Computed values

r2SCAN meta-GGA run on orthorhombic Ta₂CuRuNi₂Ga₂ (No. 21) finished: lowest ω_opt(Γ) (< 0 if imaginary) = 51.63 1/cm
r2SCAN meta-GGA run on monoclinic MgGa₂Se₂Te₂ (No. 5) finished: lowest ω_opt(Γ) (< 0 if imaginary) = 62.08 1/cm, ε∞ (isotropic average) = 6.756, direction-averaged n(0) = 2.599
DFT-LDA run on rhombohedral BiAsSeTe₂ (No. 166), using the BiSbSeTe₂ cell parameters finished: electronic density of states near the Fermi level (within about 0.2 eV) = 0.039 states/eV per atom
MACE-MPA-0 (machine-learned potential) run on rhombohedral Ru₂GeO (No. 160) finished: lowest ω_opt(Γ) (< 0 if imaginary) = 52.55 1/cm
B3LYP run on HgCd2STe2 (Cm) finished: computed direct gap Eg,dir = 1.128 eV
HSE06 hybrid DFT run on A15 V₃Pd (No. 223) finished: volume = 13.5 Å³ per atom; vs observed: volume = 14.07 Å³/atom (diffraction)
DFT (PBEsol) run on tetragonal ordered Ba₀.₅Sr₀.₅Mg (No. 123) finished: bulk elastic modulus = 19 GPa
PET-OMAD-S (machine-learned potential) run on trigonal Rb₂LiIrI₆ (No. 164), at 1 GPa finished: volume = 34.8 Å³ per atom
SevenNet-0 (machine-learned potential) run on Ba3Sr3As2PBr3 (Cm), +2.4% biaxial strain in the (010) plane finished: volume = 36.6 Å³ per atom
DFT (PBEsol) run on tetragonal TaRhRu₂ (No. 119) finished: elastic-constant Debye temperature TD = 443.2 K
mBEEF run on orthorhombic Sr₂CdSb₂ (No. 36) finished: ΔHf = -0.95 eV per atom
PET-MAD-S 1.6 (machine-learned potential) run on tetragonal Pd₅InAs (No. 123) finished: volume = 16.1 Å³ per atom
BLYP run on cubic ScPdAg₄ (No. 216) finished: ΔHf = -0.12 eV per atom
MACE-MPA-0 (machine-learned potential) run on trigonal SrIrRhSe₆ (No. 149) finished: volume = 24.1 Å³ per atom
PET-MAD-S 1.6 (machine-learned potential) run on tetragonal LiCaSb (No. 129) finished: lowest ω_opt(Γ) (< 0 if imaginary) = 82.26 1/cm
HSE06 hybrid DFT run on rhombohedral Ag₃AuTeSe (No. 146), +1.6% (0001) biaxial strain (remark: without LO-TO splitting) finished: highest Γ-point phonon frequency = 205 1/cm
HSE12s+SOC run on tetragonal BaAgN₂ (No. 123), using the BaAgO₂ cell parameters finished: electronic density of states near the Fermi level (within about 0.2 eV) = 0.649 states/eV per atom, mean magnitude of the group velocity on the Fermi surface = 2.834 10⁵ m/s
BEEF-vdW run on tetragonal AgAlSnS₄ (No. 82) finished: effective mass of electrons = 0.28 m_0
HSE06 hybrid DFT run on tetragonal SrMnCoP₂ (No. 119) finished: ΔHf = -0.41 eV per atom
DFT (PBEsol) run on TaNbMo2 (P4/mmm) finished: volume = 16.3 Å³ per atom
HSE06 hybrid DFT run on monoclinic MoNAs (No. 12) finished: ΔHf = 0.14 eV per atom
r2SCAN meta-GGA run on tetragonal ScZrCu₆ (No. 123) finished: electronic density of states near the Fermi level (within about 0.2 eV) = 0.798 states/eV per atom
SevenNet-0 (machine-learned potential) run on Ca6Pb2NF (Fm-3m) finished: ΔHf = -1.19 eV per atom
mBEEF run on tetragonal Sc₃Au₂Pt (No. 123) finished: ΔHf = -1.12 eV per atom